Within hybrid DFT (HSE06), BaHfN2 [P63/mmc] is found to have a theoretical band gap of 0.59 eV. When BaHfN2 (P4/nmm) is measured, the band gap is 2.17 eV (polycrystal, optical absorption edge).

Within r2SCAN+rVV10, Cs3Sc2Cl9 [R-3c] is found to have a volume of 29.2 Å³ per atom. Measurements on it find a volume of 30.13 Å³/atom (diffraction).

defect chalcopyrite mercury gallium selenide was studied in evGW0 from r2SCAN, where its least direct gap by evGW0 equals 2.24 eV. Measurements on it find a smallest direct gap of 1.95 eV (thiogallate, 300 K, optical).

Within r2SCAN+rVV10, RbNa2Nb3O9 [Pmc21] is found to have a volume of 12.6 Å³ per atom.

CrOBr2 [C2/m] was studied in r2SCAN+rVV10, where its density equals 4.69 g/cm³, its energy above competing phases equals 150 meV/atom and its cohesive energy equals 3.64 eV/atom.

TaNbO4 [Cmmm] was studied in r2SCAN+rVV10, where its volume equals 11.7 Å³ per atom.

Within DFT (r2SCAN), Cu4Be3Al [Im-3m] is found to have a least plasma energy over polarisations of 8.80 eV, a share of sunlight that a flat surface absorbs of 18 %, a plasmonic quality −ε1/ε2 at 800 nm of 9.95, a reflectance at 800 nm of 96 % and a transmittance of daylight through a film 10 nm thick of 76 %.

Within DFT (r2SCAN), LiMoSbO6 [Pbcn] is found to have a formation energy of -1.88 eV per atom.